Compound; Symmetry; Theory; Remark; Calculated E_g [eV]; expt.
C₉H₇NO₄; P2₁; hybrid DFT (HSE06); -; 3.30; -
DyHo₃Rb₄Se₈; R3̄m; hybrid DFT (HSE06); 4f levels left out; 2.71; -
AgIn₄Ir; I4/mcm; DFT (r2SCAN); -; 0.00; -
C₂H₆BaN₄O₅; P2₁/c; hybrid DFT (HSE06); -; 5.90; -
BaBeFO₄P; Cc; hybrid DFT (HSE06); -; 8.12; -
CoLa₂O₆Rh; C2/m; hybrid DFT (HSE06); -; 0.95; -
Ce₂O₂S; P3̄m1; hybrid DFT (HSE06); -; 2.32; -
C₁₂H₁₂Cu₂O₄S₄; P2₁/c; hybrid DFT (HSE06); -; 2.87; -
Rb4ZrS4; P42/nmc; hybrid DFT (HSE06); -; 4.15; -
BiCl₆Li₂Rb; R3̄; r2SCAN+rVV10; -; 4.24; -
HoAu2; I4/mmm; DFT (r2SCAN); 4f levels left out; 0.00; -
Ga3V8Mo4S24; P1; hybrid DFT (HSE06); -; 1.16; -
CaAuZn2Ga; Imm2; DFT (r2SCAN); -; 0.00; -
AuF₈H₂K; C2/m; DFT (r2SCAN); -; 2.73; -
BBa₃Br₃O₃; P1̄; hybrid DFT (HSE06); -; 5.50; -
BaO₈S₂Te; C2/m; hybrid DFT (HSE06); -; 3.46; -
Cl₆KRhTl₂; P2₁/c; r2SCAN+rVV10; -; 1.74; -
RaSc2F8; C2/m; hybrid DFT (HSE06); -; 7.93; -
AlAu₃Ge₄Sr₂; P4̄m2; DFT (r2SCAN); -; 0.00; -
Cs2HgMnCl6; Fm-3m; hybrid DFT (HSE06); -; 1.70; -
HNaS₄; P1̄; hybrid DFT (HSE06); -; 1.77; -
Ag₃KSe₂; C2/m; DFT (r2SCAN); -; 0.31; optical gap = 1.0 eV (roughly, an indirect gap, at an unstated temperature, by UV–vis spectroscopy)
Cu₂Hf₃Se₈Tl₂; C2/m; r2SCAN+rVV10; -; 0.79; -
C₄₄H₂₂F₄N₄; P1̄; r2SCAN+rVV10; -; 0.53; -
PrNi; Cmcm; DFT (r2SCAN); 4f levels left out; 0.00; -
BaMnP; P4/nmm; hybrid DFT (HSE06); -; 0.00; -
As₂Pd₈S; C2/m; hybrid DFT (HSE06); -; 0.00; -
CoIn₂Se₄; I4̄2m; hybrid DFT (HSE06); -; 1.99; -
N₄Nb₂Y; Cmcm; hybrid DFT (HSE06); -; 0.00; -
AlF₉In₂; P321; hybrid DFT (HSE06); -; 6.99; -
Cl₆Cs₃La; C2/c; hybrid DFT (HSE06); -; 6.31; -
C₆H₇ClN₂O₂; P1̄; hybrid DFT (HSE06); -; 4.01; -